Computed values

| Compound | Symmetry | Case | Theory | Remark | Result | experimental value |
|---|---|---|---|---|---|---|
| hexagonal VN | P-62m | fixed TaN cell | PBEsol | - | resistivity from phonons at 300 K (in the basal plane) 41.89 μΩ cm; resistivity from phonons at 300 K (along c) 68.46 μΩ cm; electron-phonon coupling constant λ 0.307; electrons' mean free path at 300 K 4.980 nm | unstrained VN (Fm-3m): resistivity 85 μΩ cm (295 K, handbook value), electron–phonon coupling constant 0.54 (by McMillan's formula, Coulomb parameter 0.11); unstrained VN (NaCl type, Fm-3m): resistivity 85.9 μΩ cm (298 K) |
| hexagonal HfMoN2 | P-6m2 | - | PBEsol | doubtful | resistivity from phonons at 300 K (in the basal plane) 125.0 μΩ cm; resistivity from phonons at 300 K (along c) 157.7 μΩ cm; electron-phonon coupling constant λ 2.219; electrons' mean free path at 300 K 0.910 nm | - |
| gamma-MoC | - | at 15 GPa | r2SCAN | - | resistivity from phonons at 300 K (in the basal plane) 6.603 μΩ cm; resistivity from phonons at 300 K (along c) 8.343 μΩ cm; electron-phonon coupling constant λ 0.173; electrons' mean free path at 300 K 25.95 nm | MoC (hexagonal) at ambient pressure: resistivity 50 μΩ cm; MoC (phase not stated) at ambient pressure: resistivity 49 μΩ cm (293 K), electron–phonon coupling constant 0.67 |
| rhombohedral Hf2CN | R3m | - | PBEsol | - | resistivity from phonons at 300 K (in the basal plane) 16.16 μΩ cm; resistivity from phonons at 300 K (along c) 14.45 μΩ cm; electron-phonon coupling constant λ 0.287; electrons' mean free path at 300 K 10.49 nm | - |
| hexagonal close-packed Lu | - | uniaxial strain ε = -1% along [0001] | r2SCAN | - | resistivity from phonons at 300 K (in the basal plane) 68.44 μΩ cm; resistivity from phonons at 300 K (along c) 29.86 μΩ cm; electron-phonon coupling constant λ 0.635; electrons' mean free path at 300 K 2.401 nm | unstrained Lu (P63/mmc): resistivity 76.6 μΩ cm (in the basal plane, 295 K, handbook value), resistivity 34.7 μΩ cm (along c, 295 K, handbook value), electron–phonon coupling constant 0.31 |
| trigonal TiTa2C3 | P-3m1 | fixed ZrTa2C3 cell | PBEsol | - | resistivity from phonons at 300 K (in the basal plane) 25.04 μΩ cm; resistivity from phonons at 300 K (along c) 24.01 μΩ cm; electron-phonon coupling constant λ 0.746; electrons' mean free path at 300 K 3.825 nm | - |
| tetragonal WVC | I-4m2 | - | PBEsol | - | resistivity from phonons at 300 K (in the basal plane) 32.67 μΩ cm; resistivity from phonons at 300 K (along c) 117.9 μΩ cm; electron-phonon coupling constant λ 0.575; electrons' mean free path at 300 K 2.867 nm; lowest optical phonon at the zone centre (negative if imaginary) 125.0 cm⁻¹ | - |
| L10 PtZn | P4/mmm | - | PBEsol | - | resistivity from phonons at 300 K (in the basal plane) 3.615 μΩ cm; resistivity from phonons at 300 K (along c) 2.408 μΩ cm; electron-phonon coupling constant λ 0.150; electrons' mean free path at 300 K 36.53 nm | - |
| tetragonal TiAg | P4/nmm | - | PBEsol | - | resistivity from phonons at 300 K (in the basal plane) 13.45 μΩ cm; resistivity from phonons at 300 K (along c) 22.63 μΩ cm; electron-phonon coupling constant λ 0.234; electrons' mean free path at 300 K 8.614 nm | - |
| tetragonal CaRu2P2 | I4/mmm | - | PBEsol | - | resistivity from phonons at 300 K (in the basal plane) 17.73 μΩ cm; resistivity from phonons at 300 K (along c) 12.35 μΩ cm; electron-phonon coupling constant λ 0.248; electrons' mean free path at 300 K 11.72 nm | - |
| WC-type TaC | P-6m2 | - | PBEsol | doubtful | resistivity from phonons at 300 K (in the basal plane) 61.86 μΩ cm; resistivity from phonons at 300 K (along c) 101.2 μΩ cm; electron-phonon coupling constant λ 2.005; electrons' mean free path at 300 K 1.142 nm | TaC (Fm-3m): electron–phonon coupling constant 0.62; TaC (NaCl type, Fm-3m): resistivity 30 μΩ cm; TaC (fcc, Fm-3m): resistivity 30 μΩ cm (pyrolytic deposit) |
| alpha-Pt2Si | - | - | r2SCAN | - | resistivity from phonons at 300 K (in the basal plane) 4.663 μΩ cm; resistivity from phonons at 300 K (along c) 3.552 μΩ cm; electron-phonon coupling constant λ 0.268; electrons' mean free path at 300 K 35.91 nm | Pt2Si (I4/mmm): resistivity 35.2 μΩ cm (film, 295 K, four-point probe) |
| tetragonal LaAl4 | I4/mmm | - | PBEsol | - | resistivity from phonons at 300 K (in the basal plane) 21.92 μΩ cm; resistivity from phonons at 300 K (along c) 16.53 μΩ cm; electron-phonon coupling constant λ 0.447; electrons' mean free path at 300 K 7.098 nm | - |
| tetragonal Ti2Ag | I4/mmm | +1.5% isotropic strain within the (001) plane | PBEsol | - | resistivity from phonons at 300 K (in the basal plane) 24.92 μΩ cm; resistivity from phonons at 300 K (along c) 15.79 μΩ cm; electron-phonon coupling constant λ 0.273; electrons' mean free path at 300 K 7.828 nm | - |
| AlB2-type YB2 | P6/mmm | - | r2SCAN | - | resistivity from phonons at 300 K (in the basal plane) 14.20 μΩ cm; resistivity from phonons at 300 K (along c) 15.68 μΩ cm; electron-phonon coupling constant λ 0.414; electrons' mean free path at 300 K 9.712 nm | resistivity 39 μΩ cm (single crystal, in the basal plane, 293 K), resistivity 39 μΩ cm (298 K) |
| phi-AgIn2 | I4/mcm | -1% isotropic strain within the (001) plane | PBEsol | - | resistivity from phonons at 300 K (in the basal plane) 9.169 μΩ cm; resistivity from phonons at 300 K (along c) 10.53 μΩ cm; electron-phonon coupling constant λ 0.590; electrons' mean free path at 300 K 10.36 nm | - |
| trigonal LaAl2Ge2 | P-3m1 | - | PBEsol | - | resistivity from phonons at 300 K (in the basal plane) 15.80 μΩ cm; resistivity from phonons at 300 K (along c) 85.65 μΩ cm; electron-phonon coupling constant λ 0.339; electrons' mean free path at 300 K 8.276 nm | - |
| IrO2 | P42/mnm | +1.2% biaxial strain in the (001) plane | PBEsol | - | resistivity from phonons at 300 K (in the basal plane) 7.479 μΩ cm; resistivity from phonons at 300 K (along c) 12.57 μΩ cm; electron-phonon coupling constant λ 0.161; electrons' mean free path at 300 K 15.18 nm | unstrained IrO2 (rutile, P42/mnm): resistivity 28 μΩ cm (single crystal, in the basal plane, 300 K, resistivity), resistivity 49 μΩ cm (single crystal, along c, 300 K, resistivity) |
| hexagonal WC | - | uniaxial strain ε = -2.4% along [0001] | PBEsol | - | resistivity from phonons at 300 K (in the basal plane) 8.696 μΩ cm; resistivity from phonons at 300 K (along c) 13.09 μΩ cm; electron-phonon coupling constant λ 0.154; electrons' mean free path at 300 K 24.71 nm | unstrained WC (WC type, P-6m2): resistivity 19.2 μΩ cm |
| hexagonal CaZn5 | P6/mmm | - | PBEsol | - | resistivity from phonons at 300 K (in the basal plane) 13.78 μΩ cm; resistivity from phonons at 300 K (along c) 9.360 μΩ cm; electron-phonon coupling constant λ 0.419; electrons' mean free path at 300 K 10.73 nm | - |
| fluorite-type AuIn2 | - | uniaxial [001] strain of +1%, laterally clamped | PBEsol | - | resistivity from phonons at 300 K (in the basal plane) 8.105 μΩ cm; resistivity from phonons at 300 K (along c) 7.918 μΩ cm; electron-phonon coupling constant λ 0.408; electrons' mean free path at 300 K 14.89 nm | unstrained AuIn2 (Fm-3m): resistivity 6.3 μΩ cm (273 K) |
| NbW2 | I4/mmm | - | r2SCAN | - | resistivity from phonons at 300 K (in the basal plane) 3.483 μΩ cm; resistivity from phonons at 300 K (along c) 4.246 μΩ cm; electron-phonon coupling constant λ 0.163; electrons' mean free path at 300 K 27.96 nm | - |
| In | I4/mmm | +0.5% biaxial strain in the (001) plane | PBEsol | - | resistivity from phonons at 300 K (in the basal plane) 7.845 μΩ cm; resistivity from phonons at 300 K (along c) 8.325 μΩ cm; electron-phonon coupling constant λ 0.954; electrons' mean free path at 300 K 9.130 nm | unstrained In (I4/mmm): resistivity 8.33 μΩ cm (in the basal plane, 298 K); unstrained In (fct, I4/mmm): electron–phonon coupling constant 0.834 (tunnelling spectroscopy); unstrained In (tetragonal, I4/mmm): resistivity 8 μΩ cm (single crystal, along c, 298 K) |
| fcc Ag | - | -2% isotropic strain within the (001) plane | PBEsol | - | resistivity from phonons at 300 K (in the basal plane) 1.589 μΩ cm; resistivity from phonons at 300 K (along c) 1.607 μΩ cm; electron-phonon coupling constant λ 0.119; electrons' mean free path at 300 K 53.84 nm | unstrained Ag (Fm-3m): resistivity 1.59 μΩ cm (DC), resistivity 1.6 μΩ cm (bulk), electron–phonon coupling constant 0.1 (point-contact (transport-like) lambda, free-electron model, point-contact spectroscopy) |
| tetragonal PtAg | I41/amd | - | PBEsol | - | resistivity from phonons at 300 K (in the basal plane) 12.15 μΩ cm; resistivity from phonons at 300 K (along c) 11.76 μΩ cm; electron-phonon coupling constant λ 0.165; electrons' mean free path at 300 K 13.48 nm | - |
| trigonal Pt2Ga3 | P-3m1 | - | PBEsol | - | resistivity from phonons at 300 K (in the basal plane) 12.99 μΩ cm; resistivity from phonons at 300 K (along c) 26.54 μΩ cm; electron-phonon coupling constant λ 0.361; electrons' mean free path at 300 K 11.61 nm | - |
| tetragonal ZrScN2 | P4/mmm | 1/1 superlattice | r2SCAN | - | resistivity from phonons at 300 K (in the basal plane) 11.21 μΩ cm; resistivity from phonons at 300 K (along c) 10.44 μΩ cm; electron-phonon coupling constant λ 0.424; electrons' mean free path at 300 K 10.46 nm | - |
| tetragonal TaVW2 | P4/mmm | fixed TaNbW2 cell | PBEsol | - | resistivity from phonons at 300 K (in the basal plane) 9.511 μΩ cm; resistivity from phonons at 300 K (along c) 9.580 μΩ cm; electron-phonon coupling constant λ 0.531; electrons' mean free path at 300 K 7.768 nm | - |
| TaMo2 | P-3m1 | on the lattice of WMo2 | PBEsol | - | resistivity from phonons at 300 K (in the basal plane) 4.005 μΩ cm; resistivity from phonons at 300 K (along c) 3.788 μΩ cm; electron-phonon coupling constant λ 0.243; electrons' mean free path at 300 K 19.22 nm | - |
| NbMo | P4/nmm | 2 + 2 superlattice | PBEsol | - | resistivity from phonons at 300 K (in the basal plane) 4.562 μΩ cm; resistivity from phonons at 300 K (along c) 4.913 μΩ cm; electron-phonon coupling constant λ 0.293; electrons' mean free path at 300 K 14.77 nm | - |
| AlB2-type NbB2 | P6/mmm | -0.5% uniaxial strain along [0001] | r2SCAN | - | resistivity from phonons at 300 K (in the basal plane) 9.745 μΩ cm; resistivity from phonons at 300 K (along c) 9.433 μΩ cm; electron-phonon coupling constant λ 0.788; electrons' mean free path at 300 K 6.895 nm | unstrained NbB2 (P6/mmm): resistivity 12 μΩ cm (295 K, handbook value), resistivity 32 μΩ cm (300 K), electron–phonon coupling constant 0.36 (polycrystal, by McMillan's formula, McMillan formula from calorimetric Tc and Debye temperature) |
| trigonal V2C | P-3m1 | - | r2SCAN | - | resistivity from phonons at 300 K (in the basal plane) 24.32 μΩ cm; resistivity from phonons at 300 K (along c) 20.27 μΩ cm; electron-phonon coupling constant λ 0.168; electrons' mean free path at 300 K 11.16 nm | - |